## layered lithium cobaltate, +3% biaxial strain in the (0001) plane
DFT-HSE06 results
calculated min. direct gap: 4.201 eV

## NaCl-type vanadium monohydride
WC results
electronic density of states near the Fermi level (within about 0.2 eV): 0.802 states/eV per atom
Fermi-surface average of vF: 2.989 10⁵ m/s

## RuNiSi2 (P21), +2% biaxial strain in the (001) plane
MACE-MPA-0 (machine-learned potential) results
E_strain: 8.536 meV atom⁻¹
mean in-plane stress σ∥ (positive = tensile): 5.422 GPa

## PbCu2O2 (C2/c), -0.75% biaxial strain in the (010) plane
SCAN results
electron band mass: 0.41 m₀

## Cd2MgSe3 (I-4m2)
MACE-MPA-0 (machine-learned potential) results
formation energy: -0.84 eV/atom

## HfO2 (P42/nmc), -2% uniaxial strain along [001]
DFT-PBEsol results
remark: without LO-TO splitting
highest optical phonon frequency at Γ: 685 1/cm
experiment: unstrained HfO2 (monoclinic, P21/c): highest zone-centre phonon = 774 cm⁻¹ (highest Raman-active mode, Raman spectroscopy)

## GeSi3O8 (P3), at 1.5 GPa
DFT-PBEsol results
calculated bandgap: 4.76 eV

## Ir3PtGeSi3 (Pm)
WC results
calculated bandgap: 0.00 eV

## Sn2CO6 (C222)
DFT-PBEsol results
electron band mass: 0.41 m₀

## Co2MoTiSi2 (P21/m)
PET-OMat-S (machine-learned potential) results
bulk modulus B0: 206 GPa

## NaRbH2O2 (Pm), +1% biaxial strain in the (001) plane
DFT-r2SCAN results
average volume per atom: 16.4 Å3/atom

## Ti2CaSrO6 (P4/mmm)
DFT-r2SCAN results
average volume per atom: 11.7 Å3/atom

## GaCu2Ag (P4/mmm), +2% biaxial strain in the (001) plane
DFT-r2SCAN results
electronic density of states near the Fermi level (within about 0.2 eV): 0.259 states/eV per atom
Fermi-surface average of vF: 11.03 10⁵ m/s
mean in-plane stress σ∥ (positive = tensile): 1.081 GPa

## PtCo3RuSi10 (Cm), at 12 GPa
PET-OMAD-S (machine-learned potential) results
average volume per atom: 12.6 Å3/atom

## Zn5MgSe6 (P3m1), +0.8% biaxial strain in the (10-10) plane
DFT (LDA) results
lattice constant c: 19.79 Å
calculated density: 5.077 g/cc
mean NN distance: 2.433 Å
shortest center-to-vertex distance in the Se coordination polyhedron: 2.423 Å
longest Se bond length in the first coordination shell: 2.571 Å
εzz (z normal to the (10-10) plane): -0.708 %

## CuPt-ordered GaInSb2
DFT (LDA) results
formation energy: -0.08 eV/atom

## AgRu (Cmmm)
PET-OMat-S (machine-learned potential) results
average volume per atom: 15.9 Å3/atom

## Ti2SnPb3O9 (Pmm2)
DFT-PBEsol results
remark: doubtful
direction-averaged hole mass mh (harmonic mean): 0.537 m₀

## ZnCd2NiMg2 (F222)
DFT-PBEsol results
electronic density of states near the Fermi level (within about 0.4 eV): 0.310 states/eV per atom

## AgMo (Cmmm), +2.4% uniaxial strain along [100], other dimensions held
DFT (LDA) results
calculated bandgap: 0.00 eV

## C54 TiGe2 (Fddd)
DFT-PBE results
electronic density of states near the Fermi level (within about 0.2 eV): 0.371 states/eV per atom

## Co3Au3Sn2 (Amm2), -3% uniaxial strain along [100]
DFT-PBEsol results
average volume per atom: 16.3 Å3/atom

## HfSn (R-3m)
WC results
formation energy: -0.21 eV/atom

## GaAl3O6 (Cm)
GLLB-SC results
calculated min. direct gap: 6.658 eV
experiment: GaAl3O6 (alloy, R-3c): band gap = 7.88 eV (film, XPS energy-loss onset)

## PdLi2H4 (I4/mmm), +1.5% biaxial strain in the (001) plane
DFT-PBE results
E_strain: 0.880 meV atom⁻¹
mean in-plane stress σ∥ (positive = tensile): 1.280 GPa

## PtHfS4 (P2/m), -1.5% biaxial strain in the (100) plane
PBE+D3(BJ) results
direction-averaged hole mass mh (harmonic mean): 0.573 m₀
E_strain: 4.396 meV atom⁻¹
mean in-plane stress σ∥ (positive = tensile): -2.326 GPa

## CdNb (Pmma)
DFT-r2SCAN results
average volume per atom: 19.1 Å3/atom

## Rh2CuO4 (Fd-3m), +1.5% uniaxial strain along [110]
PET-OMat-S (machine-learned potential) results
E_strain: 1.004 meV atom⁻¹
axial stress under uniaxial loading (tensile positive): 1.989 GPa

## Ni5Pt (P2/m)
DFT-PBE results
magnetic moment: 0.59 μB/atom

## Al3Ta3C5 (P63/mmc)
PET-OMat-S (machine-learned potential) results
C44: 151.2 GPa
VRH Poisson's ratio: 0.246
isotropic aggregate VP: 6.438 km/s
transverse sound velocity vt of the polycrystalline aggregate: 3.735 km/s
θD from the mean sound velocity: 550.1 K

## CuZrWO6 (P42nm)
SevenNet-0+D3(BJ) (machine-learned potential) results
average volume per atom: 11.9 Å3/atom

## Pd3FeB4 (Pm)
PET-OMat-S (machine-learned potential) results
remark: without LO-TO splitting
highest optical phonon frequency at Γ: 893 1/cm